First-principles data

- rhombohedral C₁₈H₆Ca₃O₁₂ (space group R3̄, rhombohedral): r2SCAN+rVV10 mean atomic volume 11.2 Å³/atom; vs lab value: volume = 11.47 Å³/atom (190 K, diffraction)
- hexagonal CsBa(CO₃)F (space group P6̄m2, hexagonal): r²SCAN incompressibility 41 GPa
- trigonal Sc₂PdAl₆ (space group P3̄m1, trigonal): r²SCAN (remark: metallic, and in good metals electrons carry most of the heat) bulk modulus divided by modulus of rigidity 2.41, vl 6.32 km s⁻¹, shear sound velocity 3.27 km s⁻¹, Debye-averaged speed of sound 3.66 km s⁻¹, Debye temperature 419 K, minimal lattice thermal conductivity (k_min) 1.1 W/(m K)
- orthorhombic LaHfFe₁₀ (space group Pmmm, orthorhombic): r²SCAN main component Vzz of the EFG tensor at La -12.4 ×10²¹ V/m², EFG asymmetry (La) 0.45, modulus of the lanthanum nuclear quadrupole coupling e²Qq/h 62.0 MHz, frequency of the uppermost La NQR line 13.0 MHz, main component Vzz of the EFG tensor at Hf 24.5 ×10²¹ V/m², EFG asymmetry (Hf) 0.17